orthorhombic LuVIn [#42] | PBEsol | near-Fermi-level density of states (DOS, window half-width ≈ 0.4 eV): 0.703 states/eV per atom | maximum site-projected spin moment: 2.083 μ_B
ferroelectric lithium metatantalate | PET-OMat-S (machine-learned potential) | V/N: 10.8 A^3/atom [measured: volume 10.57 Å³/atom (293 K, diffraction)]
rock-salt ZrN [Fm-3m], at 7.5 GPa | PBE | near-Fermi-level density of states (DOS, window half-width ≈ 0.2 eV): 0.330 states/eV per atom | average vF: 10.24 10⁵ m/s | unscreened plasma energy averaged over polarisation directions: 8.877 eV | direction-averaged resistivity scaling figure of merit (ρ0λ): 6.628 10⁻¹⁶ Ω m² [measured: ZrN (Fm-3m): plasma energy 7.66 eV (film, 295 K, Drude-Lorentz fit to published optical spectra)]
tetragonal In3PAs2 [#119], under biaxial strain of +3% in the (001) plane, other dimensions fixed | PBEsol | lowest optical-branch frequency at the BZ center (negative for an imaginary mode): 52.10 cm-1
monoclinic HfTaC2 [#8], -3% biaxial strain parallel to (001) | PBE | V/N: 11.3 A^3/atom
orthorhombic TiWO5 [#38] | PBE | lattice parameter a: 3.787 Å | unit-cell edge length b: 3.825 Å | c-axis lattice parameter: 12.84 Å | mass density: 5.564 g/cc | avg. NN distance rNN: 1.896 Å | shortest W–neighbor distance in the first coordination shell: 1.824 Å
monoclinic InGaAl2O6 [#8] | PBE | calculated band gap: 2.56 eV
GeSi2O6 [C222], +2.25% biaxial strain in the (001) plane, other dimensions held | HSE06@PBE | calculated lowest direct band-gap energy E_dir: 6.186 eV
rhombohedral NaAlSSe [#160], at the lattice parameters of AgAlSSe | LDA | calculated band gap: 1.00 eV
monoclinic Mo4S3Se4Te [#6] | HSE06@PBE | calculated band gap: 1.00 eV
MnP-type FeP [Pnma] | PBEsol | maximum site-projected spin moment: 0.559 μ_B [measured: ordered moment 0.37 μB (for Fe, 4.2 K, Fe II site)]
trigonal RuMo2Si6 [#164] | PBEsol | V/N: 15.2 A^3/atom